Simulation summary

GGA-PBE predicts that the (0001) face of rhombohedral Sb (18.4 Å film) has a work function Φ of 4.26 eV. In the lab, Sb (R-3m) shows a work function of 4.56 eV (mean of literature values, surface cleanliness less certain).
HSE06@PBE predicts that a freestanding sheet of WMoO4 (space group Cm, monoclinic) (1 layer) has a calculated lowest direct bandgap of 2.508 eV.
r2SCAN+D3(BJ) gives Ga2SSe (space group P-6m2, hexagonal) a bulk modulus K of 33 GPa.
GGA-PBEsol predicts that Na8TeSeO10 (space group P1) (remark: doubtful: it includes the strain energy of another functional's geometry) has an E_form of -1.47 eV per atom.
LDA predicts that Cu2WP2Cl2 (space group Fmm2) has a calculated E_g of 0.16 eV.
LDA predicts that the (010) face of Nb2O5 (space group Pmmn, orthorhombic) (19.3 Å film) has an electron affinity of 4.91 eV. Experimentally, Nb2O5 (phase not stated) has an electron affinity of 4.25 eV (from conduction band minimum versus vacuum).
GGA-PBEsol predicts that In2GaAlAs3P (space group Cm) has a Hill shear modulus of 34.62 GPa, a modulus of elasticity (Hill average) of 88.31 GPa, a mixing enthalpy with respect to Cm In2GaAlAs4 and Cm In2GaAlP4 of 5.078 meV atom⁻¹, a Poisson's ratio from the Hill-averaged bulk and shear moduli of 0.275, an empirically estimated Vickers hardness of 5.227 GPa and a longitudinal wave velocity of the polycrystalline aggregate of 4.771 km/s.
SevenNet-l3i5 (machine-learned potential) gives Sr6GaBiO2 (space group P4/mmm, tetragonal) a Hill shear modulus of 17.76 GPa, a modulus of elasticity (Hill average) of 44.13 GPa, a C11 of 52.30 GPa, a C12 of 16.53 GPa, a C13 of 16.03 GPa and a C33 of 55.44 GPa.
MACE-MPA-0 (machine-learned potential) predicts that A15 Nb3Ge has an E_form of -0.31 eV per atom.
GGA-PBE gives iodine on the sulfur site (site 1 of 4) in HgMg4ZnS4Se2 (space group Cm, monoclinic) (1 in 8) a calculated widest band gap in the vicinity of the Fermi level of 1.137 eV and a calculated energy gap between occupied and unoccupied states of 0.000 eV.
GGA-PBEsol gives the (010) face of Ga2AsN (space group Cm, monoclinic) (5.3 Å film) a specific surface energy of 0.86 J/m2.
GGA-PBEsol gives InGaAl2O6 (space group Cm, monoclinic) an effective mass of electrons of 0.30 mₑ.
rev-vdW-DF2 predicts that a sheet of rhombohedral GeSe (space group R3m) (3 layers) has an avg. NN distance r_NN of 2.574 Å.
r²SCAN predicts that gold on the silver site in Na3AgIn2 (space group Fd-3m, cubic) (1 in 4) has an energy of substitution of -0.66 eV.
WC gives Li2CaSiO4 (space group I-42m, tetragonal) a calculated widest band gap in the vicinity of the Fermi level of 5.219 eV and a calculated energy gap between occupied and unoccupied states of 5.219 eV.
LDA predicts that the (010) face of Al2InGaTe3Se (space group Immm, orthorhombic) (11.7 Å film) (remark: doubtful: it includes the strain energy of another functional's geometry) has a specific surface energy of 0.39 J/m2.
r2SCAN+D3(BJ) gives a neutral missing selenium atom (site 4 of 5) in Hf3SSe5 (space group P3m1, trigonal) (36-atom cell) (remark: doubtful: the moment doesn't fit the electron count, so bands are partly filled on this k-mesh) a net spin magnetization integrated over the cell of 1.76 μB and a largest on-site spin moment of 0.172 μB.
GGA-PBE predicts that R-phase BiFeO3 has a largest on-site spin moment of 3.522 μB. Experiment gives it an ordered moment of 4.11 μB (rhombohedrally distorted perovskite, single crystal, for Fe).
HSE06@PBE predicts that the (010) face of In3AlGa2P3As3 (space group Cm, monoclinic) (6.1 Å film) has a calculated lowest direct bandgap of 1.115 eV.
GGA-PBE gives B2 ScCd (space group Pm-3m, cubic) a calculated E_g of 0.00 eV.
r²SCAN gives nitrogen on the oxygen site (site 1 of 2) in Ti3O (space group P-31c, trigonal) (1 in 12) an energy of substitution of 1.76 eV.
revPBE gives the (110) face of MoGeSi (space group I4mm, tetragonal) (11.6 Å film) (remark: doubtful: it includes the strain energy of another functional's geometry) a specific surface energy of 1.82 J/m2.
HSE06 gives Sn substituting for Ge (site 2 of 3) in Ge3Si11 (space group Cm) (1 in 6) (remark: doubtful: the k-points may have missed a band edge, or a crossing of bands) a calculated widest band gap in the vicinity of the Fermi level of 1.086 eV and a calculated energy gap between occupied and unoccupied states of 1.086 eV.
GGA-PBEsol predicts that antimony on the selenium site (site 2 of 4) in RbKSe3 (space group P1, triclinic) (1 in 18) has an energy of substitution of 1.30 eV.